We ran PET-MAD-S 1.6 (machine-learned potential) on layered hexagonal MgMoN$_{2}$ ((0001) biaxial strain, ε = -2%) and found that its volume is 9.3 A^3/atom. When unstrained MgMoN2 (P63/mmc) is measured, the volume is 9.68 Å³/atom (298 K, diffraction). We ran PW91 on RbW$_{3}$ in Fm$\bar{3}$m and found that its volume is 18.7 A^3/atom. We ran PET-OMAD-S (machine-learned potential) on AlBN2 in P-4m2 (+2% biaxial strain in the (110) plane) and found that its volume is 8.2 A^3/atom. When Pt2Si in I4/mmm (at 5 GPa) is calculated with r2SCAN, the volume is 15.2 A^3/atom. In experiments on Pt2Si (I4/mmm) at ambient pressure, the volume is 15.49 Å³/atom (diffraction). When MoAl$_{2}$ in P6/mmm is calculated with r2SCAN, the volume is 15.0 A^3/atom. We ran LDA on SnP3 in R-3m and found that its volume is 19.7 A^3/atom. As measured, it has a volume of 20.65 Å³/atom (diffraction). We ran LDA on Ti$_{2}$ZrC$_{3}$ in I4/mmm and found that its volume is 10.7 A^3/atom. When NaAlGa in P4/nmm is calculated with PET-MAD-S 1.6 (machine-learned potential), the volume is 21.4 A^3/atom. We ran r2SCAN on NiCuAl in P3m1 and found that its volume is 12.1 A^3/atom. When VZrTi$_{2}$N$_{4}$ in P4/mmm is calculated with r2SCAN, the volume is 10.1 A^3/atom. We ran r2SCAN on zinc-blende GaAs in F-43m (at 1.5 GPa) and found that its volume is 22.3 A^3/atom. Measurements on GaAs (F-43m) at ambient pressure find a volume of 22.59 Å³/atom (diffraction). We ran Vashishta (force field) on 3C-SiC in F-43m (-2% uniaxial strain along [110]) and found that its volume is 10.2 A^3/atom. In the lab, unstrained SiC (F-43m) shows a volume of 10.35 Å³/atom (diffraction). When NbZrN$_{2}$ in P$\bar{6}$m2 is calculated with WC, the volume is 11.1 A^3/atom. When boron nitride in F$\bar{4}$3m is calculated with PBE+D2, the volume is 5.9 A^3/atom. As measured, BN (F-43m) has a volume of 5.91 Å³/atom (diffraction). When InAl$_{2}$As$_{3}$ in P3m1 is calculated with PBE, the volume is 25.4 A^3/atom. When SrZn$_{2}$P$_{2}$ in P$\bar{3}$m1 is calculated with PBEsol, the volume is 19.9 A^3/atom.